[DFT (LDA)] Mo2Zn3O9 in P21/m, Bi substitutional on Zn (site 2 of 3), site fraction 1/6 (remark: doubtful: differences from other cells or methods may come from unequal k-meshes, smearings or other settings): largest spin moment on one atom = 0.796 μB
[hybrid DFT (HSE06)] Mn2Li14O9 in P-3: largest spin moment on one atom = 4.063 μB
[DFT (LDA)] MoMgF6 in C2/m: largest spin moment on one atom = 1.025 μB
[DFT (r2SCAN)] VTi3O8 in Immm: largest spin moment on one atom = 0.853 μB
[hybrid DFT (HSE06)] AlSr2BaO4F in I4/mcm, Bi substitutional on Sr, site fraction 1/8 (remark: doubtful): largest spin moment on one atom = 0.205 μB
[HISS] In2Co3O8 in C2/m: largest spin moment on one atom = 0.233 μB
[B3LYP] NiAuBaF6 in C2: largest spin moment on one atom = 1.768 μB
[SOGGA] SrMnF6 in R-3m: largest spin moment on one atom = 2.688 μB
[hybrid DFT (HSE06)] ErSeO3Cl in Pnma, (0 1 0) surface, slab thickness = 3.5 Å: largest spin moment on one atom = 2.950 μB
[DFT (r2SCAN)] FeRuSrO6 in P312, (11-20) surface, slab thickness = 7.6 Å: largest spin moment on one atom = 2.887 μB
[hybrid DFT (HSE06)] zinc-blende MnSe in F-43m: largest spin moment on one atom = 4.561 μB
[DFT (LDA)] MnPbNa2Cl6 in R3: largest spin moment on one atom = 4.763 μB
[r2SCAN+rVV10] Pb2RuBiO6 in P21/c, (001) surface, 12.5 Å film (remark: not the ground state): largest spin moment on one atom = 1.645 μB
[DFT (PBEsol)] PuOBr in P4/nmm, (100) surface, 4.0 Å film: largest spin moment on one atom = 4.194 μB
[r2SCAN+D3(BJ)] Ba2CuWO6 in I4/mmm: largest spin moment on one atom = 0.711 μB
[DFT (PBEsol)] Mn2MgF6 in R-3, (0001) surface, slab thickness = 15.2 Å: largest spin moment on one atom = 4.325 μB
[DFT (r2SCAN)] InScRb2Cl6 in R-3, neutral H at an interstitial site, calculated in a cell of 30 atoms (remark: doubtful: the result may have an error that comes from the set-up or the analysis): largest spin moment on one atom = 0.171 μB
[DFT (LDA)] TlGeVCl6 in P312: largest spin moment on one atom = 2.210 μB
[AK13] MnBaS2O8 in R-3: largest spin moment on one atom = 4.699 μB
[MS0] Rb2MnF5 in P4/mmm: largest spin moment on one atom = 3.653 μB; vs lab value: ordered moment = 3.3 μB (for Mn, give or take 0.1, by neutron diffraction, on a powder)
[hybrid DFT (HSE06)] double perovskite ReFeSr2O6 in I4/m, (1 0 0) surface, slab thickness = 11.0 Å (remark: doubtful): largest spin moment on one atom = 4.021 μB
[DFT (LDA)] SnCoU in P-62m, (10-10) surface, slab thickness = 12.0 Å (remark: doubtful: differences from other cells or methods may come from unequal k-meshes, smearings or other settings): largest spin moment on one atom = 1.925 μB
[DFT (r2SCAN)] Rb2VF2Cl4 in C2/m, (110) surface, 22.4 Å film: largest spin moment on one atom = 0.800 μB
[HISS] KTbS2 in R-3m, (11-20) surface, 4.0 Å film: largest spin moment on one atom = 5.977 μB